Computed values

GGA-PBEsol gives a Cd dopant on a Mg site in tetragonal PtRh2Mg [P4/mmm, tetragonal] (1/8 substitution) a substitution energy E_sub of 1.26 eV.
When Sb2Se3 (orthorhombic, Pnma) is measured, the density is 5.81 g/cm³ (298 K). rVV10 gives Sb2Se3 [P21/c] a lattice parameter a of 4.286 angstrom, a cell parameter along the b axis of 10.23 angstrom, a lattice constant c of 14.04 angstrom, a volumetric mass density of 5.425 g/cm3, an average nearest-neighbor distance of 2.671 angstrom and a lattice angle β of the conventional cell of 107.2 °.
MACE-MPA-0 (machine-learned potential) predicts that Ni10AlIn5 [Immm] has a VRH shear modulus G of 44.76 GPa, an E_Hill of 120.5 GPa, a Γ-point frequency of the computational cell's topmost phonon branch of 346.6 cm⁻¹, an E_mix (ref. Ni5Al3 and Ni5In3, both Cmmm) of 4.931 meV per atom, a Voigt-Reuss-Hill Poisson ratio ν_VRH of 0.346 and a longitudinal sound velocity v_l (polycrystalline) of 4.648 km s⁻¹.
r2SCAN+D3(BJ) predicts that a N dopant on an O site (site 2 of 2) in orthorhombic LuH2O2Cl [Pnma, orthorhombic] (6.25% N substitution) (remark: doubtful: the result may have an error that comes from the set-up or the analysis) has a highest spin magnetic moment among all atomic sites of 0.255 Bohr magnetons.
r2SCAN+SOC predicts that a Cl dopant on a Te site (5-fold site) in orthorhombic Sc3Te4 [Cmmm, orthorhombic] (1/16 substitution) (remark: doubtful: it includes the strain energy of another functional's geometry) has a substitution energy E_sub of -0.15 eV.
r²SCAN gives a neutral C vacancy defect (next to 6 Ti) in rhombohedral MoTi3C4 [R-3m, rhombohedral] (32-atom supercell) an average outward breathing displacement of the defect's nearest neighbours of 0.082 angstrom and a maximum host-atom displacement Δr_max of 0.099 angstrom.
HSE predicts that MgSc3Ru2 [P4/mmm] has a density of states within about 0.4 eV of the Fermi energy of 0.450 states/eV per atom.
r2SCAN+SOC predicts that LaIrSbO [P4/nmm] has a density of states within about 0.4 eV of the Fermi energy of 0.340 states/eV per atom.
As measured, KMnCl3 (β, Pnma) has an ordered moment of 3.78 μB (for Mn, spiral magnetic structure). BLYP predicts that KMnCl3 [P4/mbm] (remark: not the ground state) has a highest spin magnetic moment among all atomic sites of 4.568 Bohr magnetons.
HSE03 predicts that the (001) surface of monoclinic Pd3AsSe [C2/m, monoclinic] (t_film = 6.4 Å) has an electron work function of 4.95 eV.
rVV10 gives RuBr3 [P63/mcm] a density of states within about 0.4 eV of the Fermi energy of 0.766 states/eV per atom.
PET-OMAD-S (machine-learned potential) gives Ti substituting for Zr (3-fold site) in Zr3AlC2 MAX phase [P63/mmc] (1 in 24) a substitution energy E_sub of 0.07 eV.
WC predicts that tetragonal BeSr3N2O [P4/mmm, tetragonal] has a calculated maximum bandgap in the neighbourhood of the Fermi energy of 0.984 eV and a calculated HOMO-LUMO energy gap ΔE_HL of 0.984 eV.
GGA-PBEsol gives triclinic Sc4TeS3Se [P-1, triclinic] a mean atomic volume of 20.6 Å^3/atom.
HSE03 gives the (10-10) surface of hexagonal Co2Sc [P63/mmc, hexagonal] (t_film = 4.1 Å) an electron work function of 3.02 eV.
r2SCAN-L gives Hf4S4SeTe3 [P1] (remark: doubtful: the average over energy may be far from the value at the Fermi level itself, and can even change the other way) a density of states within about 0.4 eV of the Fermi energy of 0.164 states/eV per atom.
TM predicts that a neutral In-on-Te antisite defect (next to 2 In, 1 La and 3 Sr) in monoclinic InLaSr2Te4 [P2/m, monoclinic] (vs. pure elements, 32 atoms/cell) (remark: doubtful: it includes the strain energy of another functional's geometry) has an E_f of 3.49 eV.
HSE predicts that the (100) surface of orthorhombic SnSrS2 [Pmn21, orthorhombic] (t_film = 8.3 Å) has a conduction band minimum below the vacuum level of 2.90 eV.
r2SCAN+SOC gives the (100) surface of tetragonal AuPtLaSi2 [P4/nmm, tetragonal] (t_film = 10.8 Å) an electron work function of 4.14 eV.
PET-OMAD-S (machine-learned potential) predicts that the (10-10) surface of CuIn [P6/mmm] (10.7 Å film) has a surface energy of 1.09 J/m2.
HSE03 predicts that the (11-20) surface of rhombohedral Al3GaInP5 [R3m, rhombohedral] (t_film = 7.8 Å) has a calculated lowest direct bandgap of 2.132 eV.
HSE gives a Nb dopant on a Ta site in tetragonal ScGe2TaO8 [I-4, tetragonal] (1/4 substitution) a calculated maximum bandgap in the neighbourhood of the Fermi energy of 4.662 eV and a calculated HOMO-LUMO energy gap ΔE_HL of 4.662 eV.
HSE gives monoclinic Zn5HgS3Se3 [Pm, monoclinic] a calculated maximum bandgap in the neighbourhood of the Fermi energy of 2.041 eV and a calculated HOMO-LUMO energy gap ΔE_HL of 2.041 eV.
r²SCAN gives ScCr2Ga4 [I4/mmm] a density of states within about 0.2 eV of the Fermi energy of 0.454 states/eV per atom, a degree of spin polarisation around E_F of 12.32 % and a highest spin magnetic moment among all atomic sites of 1.035 Bohr magnetons.
HISS predicts that a neutral Si-on-Ge antisite defect (site 2 of 2) in monoclinic Ge2Si3C3 [Pm, monoclinic] (32-atom supercell) has a density of states within about 0.4 eV of the Fermi energy of 0.123 states/eV per atom.
Experimentally, RhP2 (P21/c) has a band gap of 1.0 eV (298 K, one-figure value compiled from Landolt-Börnstein). SOGGA predicts that arsenopyrite-type RhP2 [P21/c] has a calculated maximum bandgap in the neighbourhood of the Fermi energy of 0.493 eV and a calculated HOMO-LUMO energy gap ΔE_HL of 0.493 eV.
Measurements on CoPO4 (Pnma) find an ordered moment of 3.1 μB (for Co, neutron powder diffraction). HSE gives olivine cobalt(III) phosphate (remark: not the ground state) a calculated maximum bandgap in the neighbourhood of the Fermi energy of 2.743 eV, a calculated HOMO-LUMO energy gap ΔE_HL of 2.743 eV and a highest spin magnetic moment among all atomic sites of 3.168 Bohr magnetons.
SevenNet-0 (machine-learned potential) predicts that a neutral He interstitial in monoclinic Cu2Sc5 [C2/c, monoclinic] (in the scandium-rich limit, using a cell of 28 atoms) has an E_f of -1.21 eV.
HSE predicts that triclinic Mg5SbZn3S9 [P1, triclinic] (short dopant–dopant distance) has a calculated maximum bandgap in the neighbourhood of the Fermi energy of 1.733 eV, a calculated HOMO-LUMO energy gap ΔE_HL of 1.733 eV and a pair binding energy (negative = bound) of -1.293 eV.
GGA-PBEsol predicts that the (11-20) surface of rhombohedral GaPt3Sc4 [R-3m, rhombohedral] (t_film = 11.6 Å) has a density of states within about 0.2 eV of the Fermi energy of 0.614 states/eV per atom.
GGA-PBEsol predicts that orthorhombic Y4Sb3Te [Cmmm, orthorhombic] has an E_f of -1.28 eV/atom.
GGA-PBEsol gives Ti10TaNbSb4 [I-42m] an E_f of -0.41 eV/atom.